Calculated properties

crystal	space group	system	expt.	functional	volume [Å3/atom]
Y<sub>2</sub>Cr<sub>2</sub>O<sub>7</sub>	I4<sub>1</sub>/a	-	-	r2SCAN+U	11.2
YBi	P-6m2	-	-	r²SCAN	32.7
Th2Si	I4/mcm	-	-	r²SCAN	27.3
LiRu<sub>7</sub>N	Imm2	-	-	r²SCAN	12.5
ordered Tl<sub>2</sub>Cd<sub>0.75</sub>Zn<sub>2.25</sub>Te<sub>4</sub>	P2	-	-	r²SCAN	32.2
Mg3BN3	P63/mmc	-	volume = 12.46 Å³/atom (diffraction)	r2SCAN+rVV10	12.3
Ti<sub>7</sub>Pd<sub>9</sub>Sb<sub>9</sub>	C2	-	-	r²SCAN	19.5
ZnP<sub>2</sub>N<sub>4</sub>	I-4	-	-	r²SCAN	10.5
MnAlF<sub>5</sub>	Cmcm	-	volume = 12.03 Å³/atom (diffraction)	r2SCAN+U	12.1
Tl2InTaS2	R3m	-	-	r2SCAN+rVV10	23.6
TiZnCu₂Te₄	I-4, no. 82	-	-	r²SCAN	27.5
PbYBiZrO6	P4bm	-	-	r2SCAN+rVV10	15.0
ordered Sc<sub>0.125</sub>In<sub>0.875</sub>N	P3m1	-	-	r2SCAN+rVV10	15.3
CaMg<sub>2</sub>N<sub>2</sub>	P-3m1	-	-	HSE	13.0
Sr2Hg	Pnma	-	-	r²SCAN	38.4
SrTa<sub>2</sub>N<sub>4</sub>	P6<sub>3</sub>	-	-	HSE	17.4
LuSe<sub>2</sub>	Immm	-	-	vdW-DF-cx	22.6
CuTeBr	P4<sub>1</sub>22	-	CuTeBr (Fddd): volume = 26.53 Å³/atom (diffraction)	optB86b-vdW	26.9
TiTaRu<sub>4</sub>GaGe	P4/mmm	-	-	HSE	14.0
Zr3Nb2N6	P63/mmc	-	-	HSE	11.8
Ir3Ge2Te	P21/c	no spin	-	r2SCAN+rVV10	17.0
RhIrB<sub>2</sub>	P-6m2	-	-	r²SCAN	10.3
WRh	P4/mmm	-	-	r²SCAN	14.6
NaAu2Tl	Cmcm	-	-	r²SCAN	22.5
Ni<sub>2</sub>PtSb	I4/mmm	-	-	r²SCAN	14.2
ordered Ag<sub>4</sub>Br<sub>0.5</sub>Cl<sub>0.5</sub>	P4/nmm	-	-	rev-vdW-DF2	20.0
CaTh<sub>2</sub>CuAs<sub>3</sub>Te	C2	-	-	r²SCAN	24.9
Cu<sub>2</sub>BeSiS<sub>4</sub>	P-42m	-	-	r²SCAN	16.6
MgZn<sub>2</sub>As<sub>2</sub>	P-3m1	-	-	r²SCAN	19.0
ordered Ba<sub>0.5</sub>Sr<sub>0.5</sub>Zn<sub>2</sub>P<sub>2</sub>	P-3m1	-	-	r2SCANh	21.3
Be<sub>2</sub>AlCN	R3m	-	-	r²SCAN	8.3
CsGaHf2O6	Cmcm	-	-	r2SCANh	16.4